Simulation summary

[hybrid DFT (HSE06)] chalcopyrite lithium gallium telluride (I-42d, tetragonal): calculated smallest valence-to-conduction band separation at the same k-point = 2.62 eV, calculated band gap including spin-orbit coupling = 2.23 eV; vs observed: band gap 2.41 eV (chalcopyrite, single crystal, 298 K), band gap 2.31 eV (chalcopyrite)
[r²SCAN+rVV10] Ba2SrIrO6 (C2/m, monoclinic): calculated smallest valence-to-conduction band separation at the same k-point = 0.79 eV
[DFT (r2SCAN)] monoclinic GaAlO3 (C2/m, monoclinic): calculated smallest valence-to-conduction band separation at the same k-point = 4.07 eV; vs observed: GaAlO3 (alloy, R-3c): band gap 6.45 eV (film, XPS energy-loss onset)
[hybrid DFT (HSE06)] CdGa2Se2S2 (C2, monoclinic): calculated smallest valence-to-conduction band separation at the same k-point = 2.79 eV
[DFT (r2SCAN)] LaB2O4Cl (P-1): calculated smallest valence-to-conduction band separation at the same k-point = 4.97 eV
[hybrid DFT (HSE06)] CaBe2N2 (I4/mcm, tetragonal): calculated smallest valence-to-conduction band separation at the same k-point = 3.83 eV
[hybrid DFT (HSE06)] PbGe3S4 (Pm, monoclinic): calculated smallest valence-to-conduction band separation at the same k-point = 1.82 eV, calculated band gap including spin-orbit coupling = 1.05 eV
[hybrid DFT (HSE06)] Ge3P4 (P-43m, cubic): calculated smallest valence-to-conduction band separation at the same k-point = 0.81 eV, calculated band gap including spin-orbit coupling = 0.77 eV
[hybrid DFT (HSE06)] BiRuSe (P2_1/c, monoclinic): calculated smallest valence-to-conduction band separation at the same k-point = 1.04 eV
[hybrid DFT (HSE06)] double perovskite Ba2YSbO6: calculated smallest valence-to-conduction band separation at the same k-point = 5.83 eV, mass density = 6.48 g/cm^3, decomposition energy (negative if stable) = -95 meV/atom
[hybrid DFT (HSE06)] Y2O2Se (P-3m1): calculated smallest valence-to-conduction band separation at the same k-point = 3.38 eV, calculated band gap including spin-orbit coupling = 2.99 eV, mass density = 5.58 g/cm^3, decomposition energy (negative if stable) = -79 meV/atom
[hybrid DFT (HSE06)] LiZnPS4 (lithium zinc thiophosphate) (I-4, tetragonal): calculated smallest valence-to-conduction band separation at the same k-point = 4.26 eV
[hybrid DFT (HSE06)] ZnGaPS (R3m): calculated smallest valence-to-conduction band separation at the same k-point = 2.85 eV, calculated band gap including spin-orbit coupling = 2.74 eV
[hybrid DFT (HSE06)] YGaS3 (Ama2): calculated smallest valence-to-conduction band separation at the same k-point = 2.84 eV, calculated band gap including spin-orbit coupling = 2.83 eV
[r²SCAN+rVV10] As2Te2S (C2/m, monoclinic): calculated smallest valence-to-conduction band separation at the same k-point = 0.77 eV
[hybrid DFT (HSE06)] Zn2Mn3O8 (P63mc): calculated smallest valence-to-conduction band separation at the same k-point = 3.21 eV, mass density = 5.32 g/cm^3, decomposition energy (negative if stable) = 16 meV/atom; vs observed: Zn2Mn3O8 (ordered spinel): density 5.06 g/cm³ (X-ray density)
[hybrid DFT (HSE06)] Mg3Si2Se6 (P-31c, trigonal): calculated smallest valence-to-conduction band separation at the same k-point = 3.43 eV, calculated band gap including spin-orbit coupling = 3.18 eV
[hybrid DFT (HSE06)] CuTaO3 (C2/m): calculated smallest valence-to-conduction band separation at the same k-point = 3.05 eV, mass density = 6.87 g/cm^3, decomposition energy (negative if stable) = 8 meV/atom; vs observed: CuTaO3 (R-3c): band gap 2.23 eV (powder, diffuse reflectance)
[hybrid DFT (HSE06)] Sr3Ga2O6 (I4/mmm, tetragonal): calculated smallest valence-to-conduction band separation at the same k-point = 3.57 eV
[hybrid DFT (HSE06)] HgCdTe2 (I-42d, tetragonal): calculated smallest valence-to-conduction band separation at the same k-point = 0.70 eV, calculated band gap including spin-orbit coupling = 0.40 eV
[hybrid DFT (HSE06)] Fr3Sb2Cl9 (Pnma, orthorhombic): calculated smallest valence-to-conduction band separation at the same k-point = 3.04 eV
[hybrid DFT (HSE06)] Ba2HfO4 (I4/mmm, tetragonal): calculated smallest valence-to-conduction band separation at the same k-point = 5.05 eV, calculated band gap including spin-orbit coupling = 4.84 eV
[hybrid DFT (HSE06)] ZnBe2S3 (Cc, monoclinic): calculated smallest valence-to-conduction band separation at the same k-point = 4.34 eV
[hybrid DFT (HSE06)] Ba3InAs3 (Cmce, orthorhombic): calculated smallest valence-to-conduction band separation at the same k-point = 1.09 eV, calculated band gap including spin-orbit coupling = 1.02 eV